CeAlGe (I41md): theory against experiment

Lattice constant a: measured: 4.285 Å (powder X-ray diffraction); 4.292 Å (LaPtSi-type tetragonal, single crystal, 250 K, single-crystal x-ray diffraction) | calculated: DFT (PBEsol) 4.193 Å
Lattice constant c: measured: 14.75 Å (LaPtSi-type tetragonal, single crystal, 250 K, single-crystal x-ray diffraction); 14.74 Å (body-centred tetragonal, powder X-ray diffraction) | calculated: DFT (PBEsol) 14.73 Å
Net moment: measured: 0.4 μB (saturation moment per atom, in a saturating field, along c, 1.8 K, vibrating-sample magnetometry at 140 kOe); 0.2667 μB (saturation moment per atom, in a saturating field, along a, 1.8 K, vibrating-sample magnetometry at 140 kOe) | calculated: DFT (PBEsol) 0.304 μB/atom